First-principles data

compound, space group, system, method, remark, IP [eV], measured
Sr2ZrTiO6, No. 87, "(1 0 0) slab, film 11.2 angstroms in thickness", DFT-PBE, -, 6.11, -
Al5PAs4, R3m, "(11-20) surface, 4.0 Å film", DFT-HSE06, -, 6.19, -
Ge2Sb4Se3Te5, -, "neutral tellurium vacancy (V_Te) (site 1 of 5) in a sheet, calculated in a cell of 28 atoms", DFT-PBEsol, doubtful, 5.51, -
Ge2SSe, No. 26, "ultrathin sheet, 3 layers thick", optB86b-vdW, doubtful, 4.71, "Ge2SSe (alloy, Pnma): ionisation energy 5.6 eV (XPS)"
Al6Te2SSe3, -, sheet, DFT-PBEsol, doubtful, 5.68, -
hexagonal trilithium phosphide, No. 194, "(10-10) slab, film 14.6 angstroms in thickness", DFT-PBE, -, 3.85, -
O3I, No. 2, "ultrathin sheet, 1L nanosheet", PBE+D3(BJ), -, 8.05, -
ZnCl2, Pna21, "(100) surface, 12.8 Å film", DFT-PBEsol, -, 7.12, -
wurtzite AlAs, P63mc, "(10-10) surface, 10.4 Å film", DFT (LDA), -, 5.43, AlAs (F-43m): ionisation energy 6 eV
Hf2ZrS3Se3, -, "neutral antisite zirconium on the hafnium sublattice (Zr_Hf) (next to 5 S and 1 Se) in a sheet, calculated in a cell of 27 atoms", DFT-PBE, -, 5.78, -
ScAl3N4, Cm, "(010) surface, 8.0 Å film", DFT-PBEsol, -, 4.97, -
In5As2Sb3, No. 160, "(11-20) slab, film 9.0 angstroms in thickness", DFT-PBEsol, -, 4.70, -
SnGeO4, No. 65, "(0 1 0) slab, film 6.6 angstroms in thickness", DFT-PBE, -, 7.66, -
MoTe2 (molybdenum(IV) telluride), -, ultrathin sheet, HSEsol, -, 5.28, -
WSeS (tungsten sulfide selenide), No. 12, "ultrathin sheet, 3 layers thick", DFT-PBE, -, 4.90, -
CdCl2-type CdBr2, R-3m, "sheet, 3 layers", PBE+D3(BJ), -, 7.18, -